Simulation summary

Compound	Symmetry	System	Functional	Calculated band gap [eV]	experimental value
TaTi2SiC4	P3m1, trigonal	[0001] axis strained by -2.4%, remaining dimensions unchanged	HSE	0.00	-
AlNbO4	I-4m2, tetragonal	initial structure: I-4m2	RS-DDH	3.59	-
Rb3BAs2	C2/c, monoclinic	-	r2SCAN+rVV10	1.81	-
NaLiS	P4_2/mmc, tetragonal	-	TPSS	3.21	-
3R-WS2	-	[1-100] axis strained by -2.4%, remaining dimensions unchanged	rVV10	0.97	unstrained WS2 (3R, R3m): optical gap = 2.07 eV
Cs4CuAu2Ag	Pmm2, orthorhombic	-	HISS	0.00	-
Al3NP2	P-4m2, tetragonal	uniaxial strain ε = +1.5% along [001]	r2SCANh	1.15	-
MgCd3Se4	P-43m, cubic	-	GGA-PBEsol	0.97	-
LuVO4	Cmcm	-	HISS+SOC	5.59	LuVO4 (I41/amd): band gap = 3.87 eV (luminescence excitation spectra)
VSe2	P63/mmc	on the lattice of VS2	HSE06+D3(BJ)	0.00	-
LiSnF3	R3m	-	GGA-PBEsol	3.59	-
Ti8Hg	I4/mmm, tetragonal	-	HSE12s	0.00	-
GaIn4As5	Cm, monoclinic	-	HSE	0.44	Ga0.2In0.8As (alloy, F-43m): band gap = 0.51 eV (film, 300 K, direct, epitaxial single crystal on (100) GaAs, n = 1e17 to 1e18 cm-3, electroreflectance)
MgAlGaSnAs4	I-4, tetragonal	pressure: 4 GPa	r²SCAN	1.56	-
Ba2ZrTiSe6	Fm-3m, cubic	-	HSE	0.28	-
SrOs2O6	P-31m, trigonal	+1% equibiaxial strain in (0001)	r2SCAN-L	0.00	-
InGa3As2SbP	Pm, monoclinic	-	HSE	0.21	-
Rb2ScInI2Br4	P-1, triclinic	-	DD-RSH-CAM+SOC	4.14	-
La6Cu2SiGeSe14	P3, trigonal	-	r2SCAN0	3.38	-
orthorhombic Bi2S3	-	uniaxial strain ε = -0.8% along [001]	LDA	1.07	unstrained Bi2S3 (orthorhombic, Pnma): band gap = 1.25 eV
LaScSe2	R3m, rhombohedral	-	HSE	0.00	-
CaAuInGa	C2/m, monoclinic	-	GGA-PBEsol	0.00	-
Ge2S3Se	Pm, monoclinic	+1% equibiaxial strain in (100)	B1WC	1.03	-
GdGa3O6	R3, rhombohedral	uniaxial strain ε = +1.2% along [0001]	HSE	4.49	-
In8SnPb	C2/m, monoclinic	-0.8% equibiaxial strain in (010)	HSE12s	0.00	-
K4IClBr2	I-4, tetragonal	-	HLE16	5.57	-
B8 MgO	-	-	HSE	6.18	MgO (Fm-3m): band gap = 7.8 eV (direct)
Cr2PdNi3P3	Amm2, orthorhombic	-	HSEsol	0.00	-
In2GaN3	P3m1, trigonal	-	HISS	1.79	-
Zr6PtZn	Pm-3, cubic	-	LDA	0.00	-
BeZn3S2Se2	Pm, monoclinic	-	HISS	3.47	-
Co2NiSn4	R-3m, rhombohedral	cell parameters taken from Co2AgSn4	HSE	0.00	-